## N3Sc3Zr in I-43m, neutral V_N defect, nitrogen-rich environment
r2SCAN results
formation energy: 4.8 eV

## PmSe in Fm-3m
r2SCAN results
volume: 26 Å³/atom

## FeCo in Fd-3m, (111) surface
r2SCAN results
work function: 4.0 eV

## Ag2HgS2 in C2/m
HSE06 results
calculated band gap: 1.7 eV

## Ga20La12O47Se in P1
HSE06 results
net magnetic moment: 0.0 μB/atom

## Th2S3-type O3Ti2
HSE06 results
net magnetic moment: 0.0 μB/atom

## O6PdV2 in C2/c
r2SCAN results
calculated band gap: 0.7 eV

## MoSi4W in P4/mmm, (110) slab
RPBE results
remark: on (110), next to W
barrier to splitting gaseous N2 in RPBE: 0.90 eV

## Fe6Ga in R-3m
r2SCAN results
net magnetic moment: 2.2 μB/atom

## TiAl3-type Pd3In in I4/mmm, (111) surface
r2SCAN results
work function: 4.6 eV

## TbMgNi in Cmcm, (010) surface
r2SCAN results
remark: on (010), C next to Mg, H to Mg and Tb
energy of CH4's fragments side by side in r2SCAN: -0.15 eV

## AsInSe in Pbam
HSE06 results
calculated band gap: 1.2 eV

## Ca5O15Ta4 in P-3c1
r2SCAN results
density: 6.39 g/cm³
energy above competing phases: 59 meV/atom
cohesive energy: 6.81 eV/atom

## Nd2S2Te in Pnma
r2SCAN+rVV10 results
bulk modulus: 71 GPa

## GeHgIn2N4 in I-42m, (101) slab
r2SCAN results
surface energy: 1.6 J/m2

## Si4Ti5 in Pnma, (021) slab
PBEsol results
work function: 4.1 eV

## TlSn2Se3 in Immm, (010) surface
RPBE results
work function: 4.5 eV

## AuCa2N in Cmcm, (001) slab
r2SCAN+rVV10 results
work function: 3.2 eV

## NOTi6 in P-31c, (11-22) slab
r2SCAN results
adsorption energy of whole H2 in r2SCAN: -0.36 eV

## Sr3Au2Zn3 in Cmcm, (001) surface
r2SCAN results
surface energy: 0.6 J/m2

## Er2GeO5 in C2/c
HSE06 results
remark: 4f levels left out
calculated least direct gap: 5.72 eV

## Bi15PdS48Sc16 in P1
HSE06 results
calculated band gap: 1.1 eV

## inverse perovskite InNTi3
r2SCAN results
net magnetic moment: 0.0 μB/atom

## CaCrLaO6Ti in Pc, neutral V_O defect, oxygen-rich environment
r2SCAN+U results
formation energy: 6.0 eV

## GdNi3AlB in P6/mmm
r2SCAN results
largest atomic moment: 7.17 μB
magnetisation: 1.16 T
size of the spin polarisation at Fermi level: 27 %
lead of parallel spins over the best other order: 21 meV per magnetic atom

## Bi3Cu4LuO32W8 in P-1
HSE06 results
calculated band gap: 2.5 eV

## O15Pb5Ti3Zr2 in Cm, (11-1) slab
r2SCAN results
surface energy: 1.0 J/m2

## N-melilite (N4O3Si3Y2)
an estimate of Ce³⁺'s light (PBEsol ΔSCF and a learned potential's force constants) results
estimated Stokes shift of Ce³⁺: 0.20 eV
estimated width of each of Ce³⁺'s two emission bands at 300 K: 196 meV

## AlCY in Cmcm
r2SCAN results
formation energy: -0.3 eV/atom

## Hf3O12Sc4 in P-1
TASK results
calculated band gap: 5.5 eV

## C2HfTa in R-3m, (10-14) slab
RPA, on RPBE's structures results
adsorption energy of CO in the RPA: -0.54 eV

## Zn2Fe(PO4)2 in P21/c
r2SCAN+U results
net magnetic moment: 0.0 μB/atom